First-principles data

1. nickel trialuminide (Pmmm, no. 47), +1.6% biaxial strain in the (001) plane: DFT-LDA density of states within about 0.2 eV of the Fermi energy 0.397 states/eV per atom, average electron speed at the Fermi level 7.651 10⁵ m/s, average in-plane stress (σxx + σyy)/2 (tensile > 0) 1.085 GPa
2. AlMo3C2 (P6_3/mmc, no. 194), on the lattice of Mo3GaC2: SOGGA theoretical band gap 0.00 eV
3. AgRbSiCl6 (P312, no. 149), at 4 GPa: DD-r2SCANH theoretical smallest direct gap 5.962 eV, median energy of optical transitions 13.15 eV
4. Sn4Au2PdCo (C2/m, no. 12), -2.4% biaxial strain in the (100) plane, other dimensions held: SevenNet-l3i5 (machine-learned potential) strain energy 16.01 meV per atom, average in-plane stress (σxx + σyy)/2 (tensile > 0) -5.356 GPa
5. NiNb2 (I4/mcm, no. 140): r2SCAN meta-GGA length of lattice vector a 6.200 Å, c lattice constant 4.856 Å, calculated density 8.700 g/cm^3, mean distance to the closest neighbouring atom 2.564 Å
6. PdZr2Si2 (P4/mbm, no. 127): SOGGA ΔEf -1.06 eV/atom
7. FeC6Ge2N6 (P-3), at 1 GPa: DD-RSH-CAM (remark: doubtful: the cells may differ in a second way, such as a distortion that only some of them made, so their differences needn't come from the stated change) theoretical smallest direct gap 6.439 eV
8. Ni3PdIr3Fe7 (P4mm, no. 99): HISS theoretical band gap 0.00 eV
9. Ga3In3PSb5 (Pmm2, no. 25): DFT (PBEsol) ΔEf 0.02 eV/atom
10. ScGaAl2O6 (P-3m1), on the lattice of ScInAl2O6: r2SCAN meta-GGA electron band mass 0.44 m_0
11. AlPtLaO6 (P312, no. 149), -3% biaxial strain in the (10-10) plane: DFT (PBEsol) average volume per atom 12.4 Å³/atom
12. Pd3Au (Cmmm, no. 65), at 3 GPa: r2SCAN meta-GGA length of lattice vector a 5.569 Å, cell parameter along the b axis 7.908 Å, c lattice constant 2.782 Å, calculated density 13.99 g/cm^3, mean distance to the closest neighbouring atom 2.782 Å, shortest Au nearest-neighbour distance 2.782 Å
13. In3Sc4N7 (I4/mmm, no. 139), I4/mmm order with 57% unlike pairs: PET-OMat-S+D3(BJ) (machine-learned potential) (remark: without LO-TO splitting) highest-frequency Γ mode without LO–TO splitting 625 cm^-1
14. CaBeAsH (P3m1), on the lattice of CaBePH: HSE06 hybrid DFT single-crystal elastic constant C33 126.0 GPa, single-crystal elastic constant C44 65.98 GPa, ν_VRH 0.202, longitudinal acoustic velocity (polycrystalline average) 6.805 km s⁻¹, isotropic aggregate VS 4.159 km s⁻¹, θD^el 574.1 K
15. beta-cristobalite-type GeO2 (I-42d): Hartree-Fock theoretical band gap 14.81 eV; vs experimental value: GeO2 (rutile, P42/mnm): band gap = 4.68 eV (10 K, optical absorption)
16. Zn2SeO (P-4m2, no. 115): DFT (PBEsol) electron band mass 0.07 m_0